Simulation summary

With DFT-LDA, we obtain for AuAgIn (space group #160) a density of states within about 0.2 eV of the Fermi level of 0.295 states/eV per atom and a mean Fermi velocity of 10.44 10⁵ m/s.

With DFT (PBE), we obtain for AuIn$_{2}$Sn$_{2}$(001) surface (space group #12) (d$_{slab}$ = 6.4 Å) (remark: doubtful) a density of states within about 0.2 eV of the Fermi level of 0.442 states/eV per atom.

With WC, we obtain for lithium cobalt oxide(110) surface (space group #123) (d$_{slab}$ = 8.3 Å) a density of states within about 0.2 eV of the Fermi level of 0.502 states/eV per atom, a spin polarisation near the Fermi level of -50.23 % and a largest spin moment on one atom of 2.209 μB.

With DFT (PBEsol), we obtain for the (110) surface of CoNiAl2 (space group P4/mmm) (8.0 Å film) a density of states within about 0.2 eV of the Fermi level of 0.632 states/eV per atom.

Calculations on MnP-type platinum silicide(001) surface (d$_{slab}$ = 12.0 Å) with optB88-vdW yield a density of states within about 0.2 eV of the Fermi level of 0.326 states/eV per atom.

With PBE+D3(BJ), we obtain for the (11-20) surface of Ga2TeSe (space group R-3m) (4.0 Å film) (remark: doubtful) a density of states within about 0.2 eV of the Fermi level of 0.394 states/eV per atom.

With DFT (PBE), we obtain for a 2D slab of HfVS$_{4}$ (space group #10) (number of layers: 2) a density of states within about 0.2 eV of the Fermi level of 0.424 states/eV per atom, a spin polarisation near the Fermi level of 93.86 % and a largest spin moment on one atom of 1.297 μB.

Measurements on MnAu2 (I4/mmm) find an ordered moment of 3.5 μB (for Mn). With r2SCAN meta-GGA, we obtain for MnAu$_{2}$ (space group #139) a density of states within about 0.2 eV of the Fermi level of 0.291 states/eV per atom, a mean Fermi velocity of 9.064 10⁵ m/s, a spin polarisation near the Fermi level of -6.55 % and a largest spin moment on one atom of 4.079 μB.

Calculations on LaSbTe (space group #129) with DFT-LDA (remark: doubtful) yield a density of states within about 0.2 eV of the Fermi level of 0.228 states/eV per atom.

With DFT (PBEsol), we obtain for a slab model of the (0001) surface of AuAg$_{3}$ (approx. thickness 7 Å, Cu instead of the outermost Ag) (remark: doubtful) a density of states within about 0.2 eV of the Fermi level of 0.438 states/eV per atom.

Calculations on a slab model of the (110) surface of tungsten dioxide (~10 Å thick) with r2SCAN meta-GGA yield a density of states within about 0.2 eV of the Fermi level of 0.353 states/eV per atom.

With DFT (PBEsol), we obtain for a 2D slab of TaWS$_{2}$Se$_{2}$ (space group #6) (number of layers: 2) a density of states within about 0.2 eV of the Fermi level of 0.492 states/eV per atom.

Calculations on NbW(010) surface (space group #65) (d$_{slab}$ = 13.5 Å) with DFT (PBE) yield a density of states within about 0.2 eV of the Fermi level of 0.776 states/eV per atom.

With WC, we obtain for a slab model of the (001) surface of magnesium oxide (approx. thickness 10 Å, Ni instead of the outermost Mg) a density of states within about 0.2 eV of the Fermi level of 0.239 states/eV per atom, a spin polarisation near the Fermi level of -54.97 % and a largest spin moment on one atom of 1.449 μB.

With PBE+D3, we obtain for hcp copper(0001) surface (space group #194) (d$_{slab}$ = 8.3 Å) a density of states within about 0.2 eV of the Fermi level of 0.306 states/eV per atom.

Calculations on AgRu (space group #187) with DFT (PBEsol) yield a density of states within about 0.2 eV of the Fermi level of 1.387 states/eV per atom and a mean Fermi velocity of 3.421 10⁵ m/s.